First-principles data

[DFT-PBEsol] BaTe2 (barium ditelluride) (#140): lattice parameter along the a axis = 7.066 angstrom, lattice parameter c = 8.945 angstrom [measured: a = 7.181, c = 8.898 Å (single crystal, single-crystal X-ray diffraction)]
[DFT-PBE] RuCS (Pmn21): lattice parameter along the a axis = 2.855 angstrom, b-axis lattice constant = 5.442 angstrom, lattice parameter c = 4.595 angstrom, density = 6.752 g/cc, mean NN distance = 1.868 angstrom, minimum distance between any two atoms = 1.778 angstrom
[DFT-PBE] TiAs (P63/mmc): lattice parameter along the a axis = 3.652 angstrom, lattice parameter c = 12.09 angstrom [measured: a = 3.642, c = 12.092 Å (powder XRD)]
[DFT-PBE] C6Si5Sn (#8), boron atom occupying a carbon lattice site (site 4 of 6), 1 out of 12: lattice parameter along the a axis = 16.63 angstrom, b-axis lattice constant = 3.179 angstrom, lattice parameter c = 5.267 angstrom, mean distance between the dopant and its 4 nearest neighbours = 2.002 angstrom, relative change in mean atomic volume = 1.635 %
[DFT-r2SCAN] S5Se3Zn8 (#156), copper atom occupying a zinc lattice site (site 8 of 8), doped with 12.5% copper: lattice parameter along the a axis = 3.854 angstrom, mean distance between the dopant and its 4 nearest neighbours = 2.353 angstrom, relative change in mean atomic volume = -1.503 %
[DFT-PBE] CoNi2Si6 (cobalt nickel silicide) (#71), germanium atom occupying a silicon lattice site (next to 2 Co and 2 Ni), doped with 16.7% germanium: lattice parameter along the a axis = 3.860 angstrom, b-axis lattice constant = 5.437 angstrom, lattice parameter c = 11.59 angstrom, mean distance between the dopant and its 4 nearest neighbours = 2.396 angstrom, relative change in mean atomic volume = 3.275 %
[r2SCAN+D3(BJ)] TaMoS4 (C2/m): lattice parameter along the a axis = 25.00 angstrom, b-axis lattice constant = 3.256 angstrom, lattice parameter c = 5.650 angstrom, density = 6.003 g/cc, mean NN distance = 2.422 angstrom, angle β between the conventional lattice vectors a and c = 103.0 degrees
[DFT-PBE] WSeTe, Cl substituting for Te in a sheet, 1 in 12: lattice parameter along the a axis = 3.424 angstrom, separation of the outermost nuclei along the surface normal = 3.592 angstrom, mean distance between the dopant and its 3 nearest neighbours = 2.486 angstrom, areal strain based on area per atom = -0.753 %
[DFT-PBE] LaCuOS (lanthanum copper oxysulfide) (#67), magnesium atom occupying a copper lattice site, 12.5% Mg doping, +0.5% biaxial strain in the (110) plane: lattice parameter along the a axis = 5.694 angstrom, b-axis lattice constant = 5.678 angstrom, lattice parameter c = 8.598 angstrom, mean distance between the dopant and its 4 nearest neighbours = 2.434 angstrom, relative change in mean atomic volume = 1.158 %
[DFT-PBEsol] β-molybdenum digermanide, tungsten atom occupying a molybdenum lattice site, doped at 1 in 9, biaxially strained by +1% in the (001) plane: lattice parameter along the a axis = 3.332 angstrom, lattice parameter c = 8.152 angstrom, mean distance between the dopant and its 10 nearest neighbours = 2.714 angstrom, relative change in mean atomic volume = 0.027 %
[DFT-PBEsol] Sb2SeTe2, two-dimensional crystal: lattice parameter along the a axis = 4.155 angstrom, separation of the outermost nuclei along the surface normal = 7.232 angstrom
[DFT-r2SCAN] C3GeSi4 (#38), arsenic atom occupying a germanium lattice site, 1 out of 4: lattice parameter along the a axis = 3.146 angstrom, b-axis lattice constant = 6.660 angstrom, lattice parameter c = 9.470 angstrom, mean distance between the dopant and its 4 nearest neighbours = 2.263 angstrom, relative change in mean atomic volume = -1.544 %
[DFT-r2SCAN] Ge3O8Si (#65): lattice parameter along the a axis = 6.148 angstrom, b-axis lattice constant = 6.168 angstrom, lattice parameter c = 5.658 angstrom
[DFT-PBEsol] monoclinic C5Nb6, oxygen atom occupying a carbon lattice site (site 3 of 3), doped with 6.67% oxygen: lattice parameter along the a axis = 5.434 angstrom, b-axis lattice constant = 9.437 angstrom, lattice parameter c = 5.428 angstrom, mean distance between the dopant and its 6 nearest neighbours = 2.266 angstrom, relative change in mean atomic volume = -0.245 %
[DFT-PBE] intermetallic Ir3Co8Ni3 (#156), iron atom occupying a cobalt lattice site (site 2 of 8), doped with 12.5% iron: lattice parameter along the a axis = 2.606 angstrom, mean distance between the dopant and its 12 nearest neighbours = 2.564 angstrom, relative change in mean atomic volume = 0.555 %
[DFT (LDA)] Ba2SrTi3O9 (barium strontium titanium oxide) (#99): lattice parameter along the a axis = 3.911 angstrom, lattice parameter c = 11.78 angstrom